First-principles data

At the DFT (r2SCAN) level, CaAg₂Ge₂ (No. 139) (+1% uniaxial deformation along [110]) shows a volume of 20.4 Å³/atom. In the lab, unstrained CaAg2Ge2 (I4/mmm) shows a volume of 20.49 Å³/atom (diffraction).
At the rev-vdW-DF2 level, CuPd (No. 156) shows a volume of 13.7 Å³/atom. In the lab, CuPd (Pm-3m) shows a volume of 13.34 Å³/atom (diffraction).